Simulation summary

We ran r2SCAN meta-GGA on monoclinic SrCoSb2S5 (P2_1/c, No. 14) and found that its computed band gap is 1.15 eV. We ran r2SCAN meta-GGA on monoclinic Mn3Fe6Ir3Ga4 (Cm, No. 8) and found that its self-consistent anisotropy field in r2SCAN is 1.9 T, its self-consistent magnetic hardness κ in r2SCAN is 0.96, its self-consistent bound on the energy product in r2SCAN is 203 kJ/m³ and its magnetisation μ0M in r2SCAN is 1.01 T. We ran r2SCAN meta-GGA on monoclinic Sc2W2C3 (C2/m, No. 12) (spin-restricted) and found that its computed band gap is 0.00 eV. We ran r2SCAN meta-GGA on tetragonal Ti4O5 (I4/m, No. 87) and found that its magnetic moment is 0.00 μB per atom. We ran r2SCAN meta-GGA on Al3C2N (R-3m) and found that its magnetic moment is 0.00 μB per atom. We ran r2SCAN meta-GGA on Ga3Ge2 (R-3m) and found that its computed band gap is 0.00 eV. We ran r2SCAN+rVV10 on monoclinic CsEuYF7 (001) (Cm, No. 8) (remark: may be polar) and found that its surface energy is 0.56 J/m². When monoclinic ZnPdScF7 (P2_1/c, No. 14) is calculated with r2SCAN meta-GGA, the formation energy is -2.88 eV per atom. We ran r2SCAN meta-GGA on monoclinic ZrSnGe2 (P2_1/c, No. 14) and found that its volume is 21.0 Å³ per atom. We ran HSE06 hybrid DFT on triclinic Mg3MoN4 (P-1, No. 2) and found that its computed least direct gap is 2.52 eV. When tetragonal Na4IrO4 (I4/m, No. 87) is calculated with r2SCAN meta-GGA, the density is 4.87 g/cm³, the energy above competing phases is -36 meV/atom and the cohesive energy is 3.97 eV/atom. When monoclinic AgFeF5 (C2/c, No. 15) is calculated with r2SCAN+U, the density is 4.33 g/cm³ and the energy above competing phases is 19 meV/atom. When PdCu (Pm-3m) is measured, the formation enthalpy is -25.3 kJ/mol. We ran r2SCAN meta-GGA on PdCu (Cmcm) and found that its formation energy is -0.08 eV per atom. When Be2SiO4 (R-3) is measured, the band gap is 8.5 eV (single crystal, 300 K, estimate from VUV reflection and luminescence excitation spectra). We ran evGW0 on Be2SiO4 (Pc) and found that its computed band gap is 10.02 eV. When FeGa3N4 (P3m1) is calculated with r2SCAN meta-GGA, the density is 5.86 g/cm³, the energy above competing phases is 34 meV/atom and the cohesive energy is 4.54 eV/atom. We ran r2SCAN meta-GGA on Ti5SiSb2 (I4/mcm) and found that its volume is 17.3 Å³ per atom. We ran HSE06 hybrid DFT on monoclinic SrCuZnF7 (P2_1/c, No. 14) and found that its magnetic moment is 0.00 μB per atom. We ran r2SCAN meta-GGA on Ni3Pt4 (I4/mmm) and found that its shear modulus is 97 GPa and its Young's modulus is 256 GPa. We ran r2SCAN meta-GGA on orthorhombic Au2TiSi (Pmmm, No. 47) and found that its computed band gap is 0.00 eV. We ran r2SCAN meta-GGA on monoclinic Sc4CS3 (C2/m, No. 12) and found that its magnetic moment is 0.00 μB per atom. When Ta3CoB4 (Pmmn) is calculated with r2SCAN meta-GGA, the density is 12.91 g/cm³, the energy above competing phases is 43 meV/atom, the cohesive energy is 7.38 eV/atom and the states at Fermi level is 0.26 per eV per atom. We ran r2SCAN+U on orthorhombic MgV2(BO3)2 (Pnnm, No. 58) and found that its density is 3.77 g/cm³ and its energy above competing phases is 29 meV/atom. We ran r2SCAN meta-GGA on orthorhombic ErMnSi (Pnma, No. 62) (remark: 4f levels left out) and found that its computed band gap is 0.00 eV. We ran r2SCAN meta-GGA on triclinic Sr2Ni2CoFeN4 (P-1, No. 2) and found that its formation energy is -0.37 eV per atom. When orthorhombic Ca2Ga(CN2)2N (Pmn2_1, No. 31) is calculated with r2SCAN meta-GGA, the computed band gap is 2.98 eV. When VRu2B (P63/mmc) is calculated with r2SCAN meta-GGA, the formation energy is -0.14 eV per atom. We ran r2SCAN+rVV10 on orthorhombic Tl2Hg3Te4 (Pmc2_1, No. 26) and found that its formation energy is -0.20 eV per atom. When WTcO4 (I41md) is calculated with r2SCAN meta-GGA, the density is 8.69 g/cm³, the energy above competing phases is 43 meV/atom, the cohesive energy is 6.17 eV/atom and the states at Fermi level is 0.11 per eV per atom. We ran G0W0 with spin-orbit coupling on trigonal InAlTe2 (P3m1, No. 156) and found that its computed band gap is 1.06 eV. When monoclinic CuCdO2 (C2/m, No. 12) is calculated with r2SCAN+U, the formation energy is -1.02 eV per atom. We ran r2SCAN+rVV10 on monoclinic Cr2RuS5 (C2/c, No. 15) and found that its largest atomic moment is 2.48 μB, its magnetisation is 0.00 T and its lead of parallel spins over the best other order is -62 meV per magnetic atom. We ran r2SCAN meta-GGA on triclinic KOsBeH7 (P-1, No. 2) and found that its formation energy is -0.24 eV per atom.